Simulation summary

We ran DFT-r2SCAN on Mn2HfP2 [I4/mmm] and found that its a is 3.819 Å, its unit-cell edge length c is 8.839 Å, its theoretical density is 9.023 g/cm^3 and its avg. NN distance rNN is 2.333 Å. We ran DFT (LDA) on NiCoMnV [Pmmm] and found that its spin-orbit-induced magnetic anisotropy energy (positive for an easy axis) is -0.013 meV per atom, its magnetocrystalline anisotropy energy per unit volume (positive values favor an easy axis) is -0.198 MJ/m³, its mL (most magnetic element) is 0.015 Bohr magnetons, its Poisson's ratio νH in the Hill approximation is 0.276, its polycrystalline longitudinal sound velocity is 7.145 km s⁻¹ and its speed of sound (shear waves, polycrystal) is 3.972 km s⁻¹. We ran OFR2 on Fe5V4Ge [P4/mmm] and found that its E_form is -0.1 eV atom⁻¹. We ran DFT (LDA) on CsAlS2 [C2/c] (-1.5% uniaxial strain along [010]) and found that its calculated electronic band gap is 3.2 eV. When Na2CsPO4 [I-42m] (constrained to the CsNa2VO4 lattice) is calculated with PET-MAD-S 1.6 (machine-learned potential), the bulk modulus is 35 GPa. As measured, CO2 (Pa-3) at ambient pressure has a volume of 14.82 Å³/atom (150 K, diffraction). When CO2 [C2/c] (at a pressure of 3 GPa) is calculated with HSE06+D3(BJ), the atomic volume is 13 Å3/atom. When InAl2Ga2Sb5 [Cm] (Cm order) is calculated with DFT-HSE06, the E_form is -0.3 eV atom⁻¹. When SnAs4Se7 [P-3m1] is calculated with r2SCAN+rVV10, the atomic volume is 24 Å3/atom. Experiment gives unstrained BN (P63/mmc) a volume of 9.04 Å³/atom (diffraction). When h-BN [P63/mmc] (-3.6% uniaxial strain along [1-100]) is calculated with GFN1-xTB (tight binding), the atomic volume is 9 Å3/atom. When Mo2TaSi2C5 [P3m1] is calculated with DFT-r2SCAN, the atomic volume is 12 Å3/atom. We ran MACE-MPA-0 (machine-learned potential) on Al8Cu3Ag [C222] and found that its atomic volume is 16 Å3/atom. When Zn2Ni2NbTi [P-3m1] is calculated with SevenNet-l3i5 (machine-learned potential), the atomic volume is 14 Å3/atom. When Bi2CuU [P4/nmm] is calculated with PBEsol+SOC (remark: not the ground state), the net magnetic moment μ is 0.5 μB per atom. We ran PET-OMAD-S (machine-learned potential) on Pb2Pt5Sc [I4/mmm] and found that its isotropic shear modulus μ (Hill approximation) is 32.67 GPa, its Hill-averaged Young's modulus is 84.12 GPa, its elastic stiffness constant C11 is 157.0 GPa, its elastic stiffness constant C12 is 88.35 GPa, its elastic stiffness constant C13 is 40.01 GPa and its elastic stiffness constant C33 is 55.88 GPa. We ran MACE-MPA-0 (machine-learned potential) on Hf3Zr2VN6 [P3m1] (-1% biaxial strain in the (0001) plane) and found that its strain energy per atom is 3.661 meV per atom and its avg. in-plane stress (+ = tension) is -5.183 GPa. We ran PET-MAD-S 1.6 (machine-learned potential) on ScRu2P2 [I4/mmm] and found that its E_form is -1.1 eV atom⁻¹. When BiN2F5 [Immm] (biaxial ε∥ = +1.5%, (100) plane) is calculated with rev-vdW-DF2, the atomic volume is 18 Å3/atom. When MoO2 [Pa-3] is calculated with DFT-r2SCAN, the near-Fermi-level density of states (DOS, window half-width ≈ 0.4 eV) is 0.232 states/eV per atom, the spin polarization near the Fermi level is 96.88 %, the isotropic shear modulus μ (Hill approximation) is 118.3 GPa, the Hill-averaged Young's modulus is 311.0 GPa, the elastic stiffness constant C11 is 427.3 GPa and the elastic stiffness constant C12 is 204.3 GPa. We ran r2SCAN+D3(BJ)-ATM on TaRbH6 [Pmmm] (at a pressure of 2.5 GPa) and found that its near-Fermi-level density of states (DOS, window half-width ≈ 0.2 eV) is 0.233 states/eV per atom. When GaV2O6 [C2/m] is calculated with optB88-vdW, the net magnetic moment μ is 0.1 μB per atom. We ran MACE-MPA-0+D3(BJ) (machine-learned potential) on Sb4O2S2TeSe [P-1] (P-1 order with 100% unlike pairs) and found that its bulk modulus is 31 GPa. We ran HSE06+D3(BJ) on HfPtVS6 [P312] and found that its net magnetic moment μ is 0.1 μB per atom. We ran RPA@r2SCAN on NaIr2LiO6 [R3] (remark: doubtful: it includes the strain energy of another functional's geometry) and found that its E_form is -1.0 eV atom⁻¹. We ran DFT-r2SCAN on Ga3Co8Fe4Si [Pm-3m] and found that its E_form is -0.3 eV atom⁻¹. We ran r2SCAN+D3(BJ)-ATM+SOC on Pd2AsTe [P-6m2] and found that its calculated electronic band gap is 0.0 eV. When SnIn3Au2Pd2 [Pmm2] is calculated with PET-OMat-S (machine-learned potential), the E_form is -0.3 eV atom⁻¹. When GaCdAgTe3 [Cc] is calculated with DFT-r2SCAN, the atomic volume is 32 Å3/atom. When Ni2MnAs [P4/mmm] (biaxial ε∥ = -2.4%, (001) plane) is calculated with MS-B86bl, the net magnetic moment μ is 0.0 μB per atom. When SrSiCl6 [Fm-3m] is calculated with HSEsol+SOC, the calculated electronic band gap is 4.0 eV. When Y2CoCu [P4/mmm] is calculated with DFT-HSE06 (remark: not the ground state; doubtful), the atomic volume is 21 Å3/atom. When CHN [I4mm] is calculated with HSE06+BSE, the binding energy E_bind of the lowest momentum-direct exciton is 4.246 eV, the lowest optically allowed excitonic transition energy is 5.378 eV and the 589 nm refractive index with excitonic contributions included is 1.610. We ran HSE06+D3 on C28H30O2S2 [P-1] (at a pressure of 2 GPa) and found that its calculated minimum vertical band gap is 1.440 eV and its harmonic mean of the directional hole effective masses is 1.751 m_0.